DFT results

## tetragonal BaAgCuSb₂ in No. 129, (100) facet, slab thickness = 7.1 Å
HSE06 results
remark: doubtful: it includes the strain energy of another functional's geometry
surface energy γ: 0.61 J/m2

## trigonal Ni₂AuInSb in No. 156, Sb-site Bi, site fraction 1/6
r²SCAN results
substitution energy E_sub: 0.82 eV

## AgAl, (100) thin film, ≈9-Å-thick layer, film plane {110} in the underlying cubic frame, outermost Al exchanged for In
vdW-DF2 results
theoretical energy band gap: 0.00 eV

## half-Heusler HfRhAs in F-43m, neutral Rh interstitial, 24-atom cell
GGA-PBEsol results
cell spin magnetic moment: 1.074 μ_B
maximum atom-resolved spin moment: 0.457 μ_B

## Ti5Co6Cu in Immm
r²SCAN results
DOS within ~0.4 eV of E_F: 0.841 states/eV per atom

## B2 MnPd in No. 221, Mn-site Cu, site fraction 1/16
MS-B86bl results
DOS within ~0.4 eV of E_F: 0.483 states/eV per atom
near-E_F spin polarization: -1.93 %
cell spin magnetic moment: 4.787 μ_B
maximum atom-resolved spin moment: 4.132 μ_B

## wurtzite GaP
r²SCAN results
a: 3.842 Å
cell length c: 6.336 Å
experimental value: GaP (P63mc): a = 3.842, c = 6.335 Å (nanostructure, synchrotron X-ray diffraction)

## orthorhombic ZnGeN2 in Pna21
r²SCAN results
atomic volume: 11.4 Å³ per atom
experimental value: volume 11.40 Å³/atom (diffraction)

## monoclinic Cd₃AsI₃ in No. 6, neutral interstitial He, 28-site supercell, all Δμ = 0 relative to the elemental phases
r²SCAN results
E_f: 0.15 eV

## orthorhombic CrMn₃Ni₂ in No. 38
MACE-MPA-0 (machine-learned potential) results
Hill shear modulus: 38.95 GPa
Young's modulus E in the Hill approximation: 101.0 GPa
highest Γ-point phonon frequency of the simulation cell: 217.1 1/cm
Hill-averaged Poisson ratio: 0.296
longitudinal sound velocity v_l (polycrystalline): 4.091 km s⁻¹
polycrystalline transverse sound velocity: 2.201 km s⁻¹

## monoclinic AgCdAlTe₃ in No. 8
r²SCAN results
a: 14.91 Å
unit-cell edge length b: 4.452 Å
cell length c: 6.473 Å

## orthorhombic Au₆Ag₅Cu in No. 71
r²SCAN results
a: 4.070 Å
unit-cell edge length b: 8.145 Å
cell length c: 12.26 Å